Calculated properties

## ZrTiP2Cl2 (Pm), 2D slab, 1 ML
HSE results
remark: doubtful
ionization energy: 6.9 eV

## YScInN3 (Imm2), substitutional Zn impurity at the In site (Zn_In), 1 of 5 replaced
GGA-PBE results
substitution energy: 1.0 eV

## indium monotelluride (P63/mmc), 2D slab, 1 ML
PBE+D3(BJ) results
remark: doubtful
mean electron mass: 0.15 m_e

## Ti2NO (R-3m), (11-20) facet, 9.0 Å slab
GGA-PBE results
work function: 3.0 eV

## MgZnO2 (P3m1)
GGA-PBE results
theoretical smallest direct gap: 1.934 eV
measured: MgZnO2 (alloy, P63mc): band gap = 4.5 eV (film)

## ZnCdIn4O8 (F-43m)
GGA-PBEsol results
shear modulus (Hill average): 47.92 GPa
Young's modulus (Hill average): 129.2 GPa
highest zone-centre vibration of the computed cell: 616.4 cm⁻¹
energy of mixing from ZnIn2O4 and CdIn2O4 in the Fd-3m structure: 10.82 meV/atom
Poisson's ratio (Hill average): 0.348
longitudinal speed of sound in a polycrystal: 5.534 km/s

## Ta2TiGe2Si4 (C222)
SevenNet-l3i5 (machine-learned potential) results
energy of formation: -0.4 eV/atom

## Fe3MnPtNi (P4mm), (110) surface, 5.4 Å film
GGA-PBEsol results
mean distance to the nearest neighbour: 2.476 Å
distance between the film's outermost nuclei: 3.934 Å
shortest distance between two atoms: 2.374 Å

## Mo3NbS8 (P-6m2), substitutional P impurity at the S site (P_S) (site 4 of 4), 4.17% P substitution
r²SCAN+D3(BJ) results
remark: doubtful
density of states within about 0.4 eV of the Fermi level: 0.260 states/eV per atom

## Sn4SiGe3O16 (Pmm2)
GGA-PBE results
mean distance from Si to its 6 nearest neighbours: 1.868 Å

## La3YO6 (P3m1), neutral O vacancy (V_O) (site 5 of 6), 30-site supercell, all Δμ = 0 relative to the elemental phases
SevenNet-0 (machine-learned potential) results
defect formation energy: 6.2 eV

## CuAu-ordered InGaSb2 (P-4m2), neutral Ga-on-In antisite, 32-atom cell, from the pure elements
PET-OMat-S (machine-learned potential) results
defect formation energy: -0.1 eV